DFT results

Compound & Space group & System & Method & Remark & Result & measured \\
\hline
ScCu$_2$GaO$_4$ & P-3m1, #164 & same cell size and shape as ScCu$_2$InO$_4$ & SCAN & - & theoretical minimum direct band gap 1.514 eV & - \\
GeSnO$_3$ & Amm2, #38 & - & HSE06@PBE & - & theoretical energy gap 2.08 eV & - \\
Ag$_7$In$_5$ & Imm2, #44 & +1.6% strain applied along the [100] axis & PBEsol & - & a 3.194 Å; unit-cell edge length b 27.70 Å; cell length c 5.205 Å; mass density 9.588 g/cm^3; mean nearest-neighbour distance 2.883 Å; smallest first-neighbour distance of silver 2.871 Å & - \\
LaBiFe2O6 & R3 & spins alternating (0001) planes & PBEsol & - & largest single-site spin moment (m$_{max}$) 3.399 μB; relative energy vs. the run started from ferromagnetic order -12.81 meV per Fe atom & - \\
Al$_2$AsSb & R3m, #160 & - & PET-OMAD-S (machine-learned potential) & - & bulk modulus B 57 GPa & - \\
KCuTiN2 & P-4m2 & +0.5% biaxial strain in the (001) plane & PET-OMAD-S (machine-learned potential) & without LO-TO splitting & highest-frequency Γ mode without LO–TO splitting 537 cm⁻¹ & - \\
TaSi5C6 & P3m1 & - & PET-OMAD-S (machine-learned potential) & - & volume per atom 11.0 Å3/atom & - \\
Fe$_6$Co$_5$Ni & Cmmm, #65 & - & PET-OMat-S (machine-learned potential) & - & volume per atom 11.5 Å3/atom & - \\
In$_5$GaP$_6$ & P3m1, #156 & - & LDA & - & average electron effective mass 0.09 m₀ & - \\
InB$_3$N$_4$ & P-43m, #215 & - & GFN1-xTB (tight binding) & - & minimum optical phonon frequency ω$_{min}$ at the Γ point (imaginary modes negative) 252.1 cm⁻¹ & - \\
polar orthorhombic hafnium dioxide & Pca2$_1$, #29 & - & MACE-MPA-0 (machine-learned potential) & - & volume per atom 11.2 Å3/atom & HfO2 (P21/c): volume 11.53 Å³/atom (diffraction) \\
Ta2O5 & Cmmm & -1% uniaxial strain along [010] & PBE & - & a 3.893 Å; unit-cell edge length b 13.02 Å; cell length c 3.891 Å; mass density 7.443 g/cm^3; mean nearest-neighbour distance 1.947 Å; smallest first-neighbour distance of oxygen 1.907 Å & unstrained Ta2O5 (phase not stated): density 7.93 g/cm³ (298 K) \\
Ga$_2$SeS & P-6m2, #187 & -2.4% strain applied along the [11-20] axis & PBE+D3(BJ) & - & theoretical minimum direct band gap 1.206 eV & - \\
tetragonal perovskite PbVO$_3$ & - & FM state & PBE & - & density of states N(E) averaged over approximately E$_F$ ± 0.4 eV 0.273 states/eV per atom; spin polarisation of the electronic states near the Fermi level 98.06 %; largest single-site spin moment (m$_{max}$) 1.107 μB & - \\
MnHfO$_2$Br$_2$ & Pmm2, #25 & +1.2% strain applied along the [010] axis & rev-vdW-DF2 & - & magnetic moment per atom 0.00 μB per atom & - \\
CdMnFe$_4$O$_8$ & F-43m, #216 & - & PBE+U & - & largest single-site spin moment (m$_{max}$) 4.510 μB & - \\